| crystal | space group | case | method | remark | result | experimental value |
|---|---|---|---|---|---|---|
| scandium tantalate (ScTaO4) | I41md, tetragonal | - | PET-OMat-S (machine-learned potential) | - | bulk modulus 193 GPa | - |
| hafnium oxide (HfO2) | Pbca, orthorhombic | +1.6% (001) biaxial strain | HSE06@PBE | - | computed direct band gap 5.799 eV | unstrained HfO2 (monoclinic, P21/c): smallest direct gap = 5.61 eV (powder, 300 K, diffuse reflectance) |
| In3Al2N4Sb | Cm, monoclinic | - | DFT-PBEsol | - | computed band-gap energy 0.00 eV | - |
| rutile GeO2 | P42/mnm | - | r²SCAN+D3(BJ)-ATM | - | G_Hill 149.9 GPa; polycrystalline Young's modulus (Hill) 376.5 GPa; c11 333.4 GPa; c12 192.7 GPa; c13 181.5 GPa | shear modulus = 150.8 GPa (rutile structure, 298 K, isotropic average), Young's modulus = 378 GPa (tetragonal), C11 = 337.2 GPa (single crystal, ultrasonics), C12 = 188.2 GPa (rutile structure, 298 K), C13 = 187.4 GPa (rutile structure, 298 K) |
| In2Al4AsPSb4 | P3m1 | - | PET-OMAD-S+D3(BJ) (machine-learned potential) | - | bulk modulus 56 GPa | - |
| CrGaF5 | Immm | +3% biaxial strain in the (010) plane | DFT-PBEsol | - | atomic volume 13.4 Å^3/atom | - |
| LiMg2Ag | Fm-3m, cubic | - | PBE+D3(BJ) | - | N(E) within ~0.2 eV of E_F 0.332 states/eV per atom; mean Fermi speed 10.47 10⁵ m/s | - |
| LiFeS2O8 | C2/m, monoclinic | +1.5% (100) biaxial strain | PBE+U | - | largest atomic spin magnetic moment 4.177 Bohr magnetons | unstrained LiFeS2O8 (P21/c): ordered moment = 4.33 μB (for Fe, 1.85 K, neutron powder diffraction) |
| Cs2Li2SiO4 | P-1, triclinic | -3.6% biaxial (100) strain at constant perpendicular cell length | DFT-PBE | - | mean distance to the closest neighbouring atom 1.995 Å; distance from oxygen to the closest atom in its first coordination shell 1.632 Å; longest O bond length in the first coordination shell 1.681 Å | - |
| PbAlS2F | P4/mmm, tetragonal | - | DFT-PBEsol | - | computed direct band gap 0.778 eV | - |
| TiSnS2Se2 | C2/m, monoclinic | +1% [010] uniaxial strain | PBE+D3(BJ) | - | lattice parameter a 13.08 Å; length of lattice vector b 3.616 Å; lattice constant c 6.436 Å; crystallographic density D_x 4.840 g cm⁻³; mean distance to the closest neighbouring atom 2.531 Å; distance from sulfur to the closest atom in its first coordination shell 2.459 Å | - |
| CdZnS2 | P3m1, trigonal | +3% (11-20) biaxial strain | Stillinger-Weber (force field) | - | atomic volume 23.0 Å^3/atom | - |
| Mn5O8 | C2/m, monoclinic | - | HSEsol | - | total magnetic moment per atom 0.08 μB per atom | - |
| marcasite FeTe2 | Pnnm | -2% uniaxial strain along [010] | DFT-PBE | without LO-TO splitting | top zone-centre optical mode 272 cm^-1 | - |
| CoNiSi2 | Pmm2, orthorhombic | - | DFT-PBEsol | doubtful: it includes the strain energy of another functional's geometry | formation energy per atom -0.56 eV atom⁻¹ | - |
| ScInAlN3 | I4mm, tetragonal | - | PW91 | doubtful | conduction-band effective mass 0.32 m₀ | - |